Formula & Symmetry & System & Method & Remark & Result & experiment \\
\hline
Ag at the Σ5 [001] symmetric tilt grain boundary with (310) boundary plane in fcc Rh & - & substituted for Rh, areal solute concentration 4.38 atoms/nm² & r2SCAN + Landauer transport & this method missed its lab check on pure metals' clean boundaries; the solute changed the boundary's structure; may not be converged & change in specific resistance relative to the clean grain boundary 0.067 fΩ m²; area-normalized resistance 0.592 fΩ m²; 1 − T̄ (T̄ = mean electron transmission probability) 58.4 %; area-normalized Landauer conductance 0.9858 ×10¹⁵ S/m² & - \\
homogeneous gas-phase protolytic reaction between RhCl3 and HCOOH producing Rh(HCOO)Cl2 and HCl & - & - & PBE0-D3(BJ)//ωB97X-D3(BJ) & the same calculation in ωB97M-V missed its lab check on activation energies; the saddle lies below the separated products; a ground state's spin is unsure & ΔH‡ (298 K, triplet path, vs. separated reactants) -22.1 kJ/mol & - \\
HfO2:(Gd,Nb) in the polar Pca2₁ phase, on 12.5% and 12.5% of cation sites respectively & - & 0 GPa, one Hf24Gd4Nb4O64 quasirandom supercell, spatially uniform +P to −P switching, tetragonal pathway & r2SCAN & not checked against measurements & barrier height for polarization switching 40.5 meV per formula unit; energy difference between the reversed and initial states at fixed dopant positions -4.9 meV per formula unit; P_s along c (ΔP/2) 50.6 μC/cm² & - \\
Fe (iron) & Im-3m, #229 & V_Fe⁰, ferromagnetic state & PBEsol on rescaled RPBE geometries & not checked against measurements & E_form 2.4 eV & Fe (α, Im-3m): vacancy formation energy 1.6 eV (paramagnetic) \\
gas-phase reaction Si(OH)(OtBu)3 + H2O → Si(OH)2(OtBu)2 + tBuOH & - & - & ωB97M(2)//PBE0-D3(BJ) & not checked against measurements & ΔrH(298 K) 6.2 kJ/mol & - \\
Ta2C & P-3m1 & Co on Ta's site, rich limits set by the pure elements or spontaneous vacancies, ignoring other compounds & RPBE on r2SCAN geometries & not checked against measurements & defect formation energy of dissolved Co, Ta-rich chemical potentials, bulk Co reference 2.51 eV; defect formation energy of dissolved Co, C-rich chemical potentials, bulk Co reference 1.52 eV & - \\
ZnInGaO4 (indium gallium zinc oxide) & R3m, #160 & O vacancy, ordered model, O site coordinated by 1 Ga and 3 In, charge state +2 & r2SCAN & a lower structure may have been missed; this charge state may not be the stable one & distance of the nearest gallium neighbor from the vacancy center 2.33 angstrom; d(vac–In) for the 3 In atoms closest to the vacancy 2.40 angstrom; d(vac–O) for the 3 O atoms closest to the vacancy 2.51 angstrom & - \\
wurtzite GaN co-doped with Sr (8.33% of cation sites) and Si (8.33% of cation sites) & - & σ = 0, monodomain, single SQS configuration, Ga40Sr4Si4N48 & HSE06 & not checked against measurements & piezoelectric coefficient e33 0.80 C/m²; piezoelectric coefficient e31 -0.30 C/m²; piezoelectric coefficient e15 -0.32 C/m²; effective piezoelectric stress coefficient e31,f of a clamped film -0.55 C/m² & - \\
4H-silicon carbide & P6_3mc, #186 & B_i, total magnetic moment 1 μB for q = 0 and 0 μB for q = -1 & r2SCAN + one-dimensional multiphonon theory with HSE06 coupling & one charge is never the lowest (negative U); such values missed their lab check badly, and real capture can be far faster & direct MPE electron capture cross section at 300 K (initial charge 0) 6.8e-15 cm² & - \\
gas-phase reaction NbCp(CO)4 → NbCp(CO)3 + CO & - & - & PBE0-D3(BJ) & not checked against measurements; a ground state's spin is unsure & heat of reaction, ΔH, at 298 K 204.3 kJ/mol; reaction entropy change, ΔS_r, at 298 K and 1 bar 207 J/(mol K) & - \\
anatase TiO2:Al,Sb (2 Al and 2 Sb at Ti sites, 8-formula-unit cell) & - & minimum-energy configuration among those examined, no residual stress, sp. gr. C2/m, anatase parent-cell axes (a ≤ b) & r2SCAN+rVV10 & not checked against measurements & lattice parameter a 3.751 angstrom; cell length b 3.788 angstrom; cell length c 9.584 angstrom; volume per f.u. 34.04 Å³; maximum angular distortion of the unit cell from 90° 0.2 deg & - \\
conversion of SiHN(C(CH3)(NCH(CH3)2))(CH(CH3)2) adsorbed on Cu(111) into surface-bound SiN(C(CH3)(NCH(CH3)2))(CH(CH3)2) and one hydrogen adatom & - & - & optB88-vdW//rev-vdW-DF2 & not checked against measurements & reaction energy at infinite separation of the adsorbed species -0.13 eV & - \\
clean Si0.5Ge0.5(001)-2×1 & - & band of the Ge-H stretch of GeH3 bonded to Si (one mode per cell) at the reacting site after the step GeH4(g) → GeH3* + H* (at the two atoms of one dimer (bare Si and bare Si)), cell area 2.5 nm² & r2SCAN+rVV10 & the product may have lower forms & ⟨d⟩ of the stretching bonds 1.530 angstrom; interatomic force constant along the bond axis, from the Cartesian Hessian 15.6 eV/Å² & - \\
rock salt GaN with compensating vacancies on 2.08% of the cation sites and compensating vacancies on 2.08% of the N sites & - & unstrained Ga47N47 supercell & r2SCAN+rVV10 & - & mean atomic charge of Ga from Bader analysis 1.75 e; mean atomic charge of N from Bader analysis -1.75 e & - \\
β-Ga2O3 (C2/m) with Ce on 2.5% of the Ga sites (9.5×10²⁰ cm⁻³) & - & periodic array of neutral dopants, site beside 6 O, at the undoped r2SCAN lattice, no spin-orbit coupling & LAK on r2SCAN geometries & the same calculation in HSE06 missed its lab check; dopant states pin the Fermi level, so the carrier count is an estimate & Fermi level position above the VBM 3.817 eV; absorption-edge blueshift 0.575 eV & - \\
a free-standing (010) film of 6 cation layers cut from monoclinic (P21/c) ZrO2 & - & with 1 × (O replaced by 2 F) on each face per 27 Å² cell & one-shot HSE06 on r2SCAN+rVV10 orbitals and geometries & not checked against measurements & E_surf (mean of both faces, relative to the crystal and free HF and H2O at 0 K) 0.1 J/m2; total energy referenced to the monoclinic (P21/c) bulk crystal and isolated HF and H2O at T = 0 K 41.2 meV per cation; reaction energy relative to the bare film per O replaced by 2 F, consuming HF and releasing H2O (negative if favorable) -1.919 eV; ionization potential change ΔI compared with the bare slab (bulk valence band top to vacuum level, both faces averaged) 0.17 eV & - \\
non-crystalline In-Zn oxide of metal composition In:Zn = 1:2 & - & Zn atom (bonded to 4 O; 2.54 Å from the defect) at interstitial H (charge -1; as a hydroxyl; nearest metals Zn at 2.5 Å, Zn at 2.5 Å, Zn at 2.6 Å, Zn at 2.6 Å and In at 2.7 Å) & LAK on r2SCAN geometries & such values missed their lab check; a learned potential made the glass; it may ionize in a larger cell; metals trap two of the electrons, and in HSE06 such forms are almost never as stable as charge +1 & C_Q (e²qQ/h) of ⁶⁷Zn -18.0 MHz & - \\
2H-molybdenum disulfide & P6_3/mmc, #194 & Cu_i & r2SCAN+rVV10 with HSE06 band edges + a hydrogenic model with r2SCAN's band mass & a lower state may be missing; less sure for a partly filled d or f shell & donor level (+1/0) above E_v 1.39 eV; donor level (+1/0) below E_c 0.09 eV & - \\
CH3O* → CH3* + O* on Co/Si-terminated CoSi(100) & - & - & optB88-vdW//rev-vdW-DF2 & the same calculation in rev-vdW-DF2 missed its lab check & energy barrier for the surface reaction from the adsorbed initial state 1.47 eV & - \\
Re(0001) at a terrace loading of 8.6 O/nm² & - & etch step *ReO + *O → ReO2(g) (the Re is an adatom, and takes O from the terrace), 1.05 nm² surface cell & r2SCAN+rVV10 & the open-shell product is less sure & zero-point contribution to ΔE_rxn to the separated products -0.04 eV & - \\
ZrO2:(Sc,Nb) in the polar Pca2₁ phase, on 6.25% and 6.25% of cation sites respectively & - & stress-free, Zr28Sc2Nb2O64 SQS supercell, one configuration & LDA & not checked against measurements & isotropic aggregate bulk modulus, (K_V + K_R)/2 220 GPa; Hill-averaged shear modulus 109 GPa & - \\
short-circuited thin-film capacitor of (001)-oriented P4mm BaTiO3 contacted by the RuO2 planes of two SrRuO3(001) electrodes & - & 17 cation planes thick, ending in BaO, cubic perovskite SrRuO3 strained to fit the film, abrupt single-domain model, with Ca in place of all the outermost cations at its top interface & r2SCAN+rVV10 & not checked against measurements; sensitive to spin; a band edge is near the Fermi level in r2SCAN+rVV10, so carriers may spill into the film; such voltages were far off in lab checks, mostly with the wrong sign & top-minus-bottom electron barrier asymmetry at D = 0, expressed as a voltage 0.03 V & - \\
Ni(tmeda)Cl2 adsorbed on Ni-terminated δ-Ni2Si(100) (axes b < a < c) & - & tmeda: tetramethylethylenediamine & rev-vdW-DF2 & - & adsorption-induced change in zero-point energy 0.01 eV; net QTAIM charge on the adsorbate 0.00 e; adsorbate-induced work function change, one adsorbate per 1.57 nm² -1.60 eV; largest harmonic frequency of the adsorbed species 3068 cm^-1 & - \\
bare monoclinic HfO2(-111) & - & recoil ejection of O from the surface, kick 25° from the outward normal at a random open azimuth to the O atom, which has 2 O-Hf bonds to the surface and is outermost, 1.31 nm² cell at 0 K, one trajectory after a recoil of 11.14 eV & r2SCAN molecular dynamics & - & maximum restoring force on the O atom 5.87 eV/Å; outward normal displacement of O at peak force 0.64 angstrom; trajectory angle to the surface normal upon detachment of the oxygen 38 deg; E_kin,∥(O) on clearing the surface 0.65 eV; kinetic energy E_k of the slab as the oxygen atom comes free of the surface 0.23 eV; maximum slab-atom displacement d_max as the O clears the surface 0.20 angstrom & - \\
aqueous Ge-Ge bond oxidation with H2O2 as the oxidant in the Ge(GeH3)(SiH3)(OH)-GeH3 cluster used to model SiGe & - & stepwise oxidative pathway, 1 M etchant, 3 added explicit waters & PBE0-D3(BJ)/SMD//B3LYP-D4 & this method missed its lab check & ΔG_RC relative to isolated reactants (T = 25 °C) 16.7 kJ/mol; relative Gibbs energy of the intermediate adduct (25 °C, separated reactants taken as zero) 110.6 kJ/mol; Gibbs energy at 25 °C of the second activated complex (formation of Ge–O, scission of Ge–Ge and O–O, transfer of hydrogen) taking the separated reactants as zero 134.5 kJ/mol; relative free energy of the product complex (PC) at 25 °C, with the sum of the isolated reactants set to zero -335.8 kJ/mol & - \\
TiAlN2 & I4_1/amd, #141 & vacancy-mediated migration of Si, ordered compound, not a random alloy, X_N–V_N pair (X = migrating atom) & RPBE on r2SCAN geometries & not checked against measurements; activation energies built on it missed their lab check & 3D migration barrier 3.09 eV; highest saddle-point energy for solute jumps, relative to the most stable solute–vacancy pair 1.15 eV & - \\
substitutional H on an O site in amorphous gallium zinc oxide (Ga/Zn = 1/2) & - & defect charge 0, Ga–H bond of 1.55 Å, H to nearest O 2.74 Å & r2SCAN & a learned potential made the glass & net atomic charge of H from Bader analysis -0.38 e & - \\
Li2Pd & P6/mmm & - & r2SCAN & the lattice has imaginary phonons at 295 K in one or more functionals & lattice parameter a 4.226 angstrom; unit cell dimension c 2.681 angstrom & a = 4.227, c = 2.732 Å (diffraction) \\
Al0.83Sc0.17N:Y (16.7 cat%), layered hexagonal structure with the layers fixed flat & - & stress-free, Al32Sc8Y8N48 SQS supercell, one configuration & r2SCAN+rVV10 & - & effective CN of N 4.2; average bond length of N 2.020 angstrom & - \\
amorphous mixed oxide of indium, gallium and zinc in the atomic proportions 4:2:3 & - & In atom (bonded to 5 O; to 6 O without the defect; 3.88 Å from the defect) at an O vacancy holding one H (charge +1; as H on metal; the missing O was bonded to 1 In, 1 Ga and 1 Zn; nearest metals Ga at 2.0 Å, Zn at 2.0 Å, In at 2.2 Å, In at 3.2 Å and In at 3.3 Å) & r2SCAN & such values missed their lab check, which had only other elements; a learned potential made the glass; includes a lasting rearrangement of the glass & C_Q (e²qQ/h) of ¹¹⁵In 113 MHz; asymmetry parameter of the nuclear quadrupole interaction 0.41 & - \\
reaction in which aqueous peracetic acid oxidizes the germanium–hydrogen bond of the Ge(SiH3)F2-H cluster model for SiGe & - & stepwise oxidative pathway, 1 M etchant, 3 added explicit waters & ωB97M-V/C-PCM//B3LYP-D4 & this method missed its lab check; probably too high, as this functional overestimates saddles with a long O-O bond; ωB97M-V's barriers for Ge and SiGe are far above those from measured etch rates & Δ‡G at 25 °C (greatest increase from the reactants or any preceding local minimum) 137.3 kJ/mol; log10 of the reaction rate per bond in 1/s from the Eyring equation at 25 °C with 1 M etchant -11.3 & - \\
ScAl & Pm-3m, #221 & O_i & RPBE + defect scattering theory & not checked against measurements & residual resistivity per atomic percent in the dilute limit 9.93 μΩ cm per at.% & - \\